sX-LDA predicts that B₂NP (Pmn2₁) has a computed smallest direct gap of 1.094 eV and a hole mass (harmonic mean over directions) of 0.357 m_e.

DFT-PBEsol gives Fe5Pd6Ge (Immm) an energy of formation of -0.1 eV/atom.

MACE-MPA-0 (machine-learned potential) predicts that In6N3P2As (Pmm2) has a volume of 17 Å³/atom.

DFT (r2SCAN) predicts that a sheet of GaB3N2P2 (remark: doubtful) has an electron affinity of 3.4 eV.

DFT (r2SCAN) predicts that ordered CaAl₁.₅Ga₂.₅ (C222) has an energy of formation of -0.4 eV/atom.

DFT-PBEsol gives SiC (P3m1) (biaxial ε_∥ = +1%, (112̄0) plane) a strain normal to the (11-20) plane of -0.310 %.

DFT (LDA) predicts that Cs₂SiF₆ (Fm3̄m) (biaxial ε_∥ = +2%, (111) plane) has a computed smallest direct gap of 6.584 eV.

r2SCAN+D3(BJ) gives ordered TiS₀.₅Se₁.₅ (P1̄) a density of states within about 0.4 eV of the Fermi level of 0.232 states/eV per atom.

MACE-MPA-0 (machine-learned potential) predicts that HgPtF₆ (R3̄) has an elastic constant C44 of 21.52 GPa, a Poisson's ratio (Hill average) of 0.332, a longitudinal speed of sound in a polycrystal of 2.575 km/s, a transverse speed of sound in a polycrystal of 1.292 km/s and an elastic Debye temperature of 174.6 K.

DFT (r2SCAN) predicts that MnNi2Al4 (R-3m) has a net moment of 0.5 μB/atom.

SevenNet-0 (machine-learned potential) predicts that Y₃Pt₂Ag₃ (P6̄2m) has an elastic constant C44 of 24.78 GPa, a Poisson's ratio (Hill average) of 0.378, a longitudinal speed of sound in a polycrystal of 3.524 km/s, a transverse speed of sound in a polycrystal of 1.562 km/s and an elastic Debye temperature of 186.0 K.

GW (G₀W₀@PBE) gives C₁₄H₁₀Br₂ (P2₁/c) a computed band gap of 5.8 eV.

LC-ωPBE predicts that Au₂MoO₄ (Fd3̄m) has a computed band gap of 7.4 eV.

When InSb (F-43m) at ambient pressure is measured, the volume is 33.85 Å³/atom (diffraction). DFT-PBEsol predicts that rocksalt InSb (Fm3̄m) (under an applied pressure of 1 GPa) has a volume of 27 Å³/atom.

DFT-PBEsol gives PrMo₂Si₂C (P4/mmm) a reflectance at 589 nm of 51.45 %, a refractive index at 589 nm of 3.255, an extinction coefficient at 589 nm of 2.952, a refractive index at 193 nm of 1.977 and an extinction coefficient at 193 nm of 2.415.

MACE-MPA-0+D3(BJ) (machine-learned potential) gives Na₂SrSe₂ (P3̄m1) a lowest optical phonon at the zone centre (negative if imaginary) of 94.81 cm⁻¹.

DFT-PBEsol gives In₄SiS₃ (P2/c) a computed band gap of 0.0 eV.

DFT-PBEsol gives Pt4PdNi7 (P-1) a net moment of 0.5 μB/atom.

DFT-PBEsol gives TiNiSi-type TiPtGe a lowest optical phonon at the zone centre (negative if imaginary) of 60.25 cm⁻¹.

LAK predicts that La₂PtAs₂ (P6₃/mmc) has a density of states within about 0.2 eV of the Fermi level of 0.131 states/eV per atom.

DFT-PBEsol gives AgNi₃In (P1̄) a spin polarisation near the Fermi level of -12.52 % and a largest spin moment on one atom of 0.200 μB.

DFT-PBEsol predicts that Ga₂AlN₂As (P3m1) has a density of states within about 0.2 eV of the Fermi level of 0.154 states/eV per atom.

DFT (r2SCAN) gives W2AlC (P63/mmc) a volume of 13 Å³/atom.

DFT (r2SCAN) gives RbIrS₂ (P6₃/mmc) an energy of formation of -0.9 eV/atom.

DFT-PBEsol predicts that RbTaBr₆ (R3̄m) (with the lattice vectors of RbTaCl₆) has a computed smallest direct gap of 1.692 eV.

Experiment gives unstrained CO2 (solid, Pa-3) a density of 1.6 g/cm³ (solid CO2, low temperature). HSE06+D3 predicts that CO₂ (Pa3̄) ([110] axis strained uniaxially by -1.5%) has a density of 1.601 g/cm³, a mean distance to the nearest neighbour of 1.162 Å, a shortest distance from O to its first shell of neighbours of 1.162 Å and a longest distance from O to its first shell of neighbours of 1.162 Å.

EAM (force field) gives Ag₄Al₃ (I4mm) a volume of 17 Å³/atom.

DFT-PBEsol predicts that TlIBr₆ (P1̄) has a hole mass (harmonic mean over directions) of 1.108 m_e.

PBEsol+SOC predicts that GdYO4 (Cm) (on the lattice of LuYO4) has a computed band gap of 3.0 eV.

DFT (r2SCAN) predicts that RuPtP (F4̄3m) has a density of states within about 0.2 eV of the Fermi level of 0.329 states/eV per atom and a mean Fermi velocity of 8.824 10⁵ m/s.

OFR2 gives ordered SrZn₂Ge₀.₅Si₁.₅ (P4̄m2) (biaxial ε_∥ = +2%, (001) plane) a density of states within about 0.2 eV of the Fermi level of 0.241 states/eV per atom, an energy relative to the unstrained cell of 6.155 meV/atom and a mean in-plane stress, positive in tension of 2.486 GPa.

DFT-PBEsol predicts that Mg₃Nb₂O₈ (C2/m) has a computed smallest direct gap of 4.478 eV.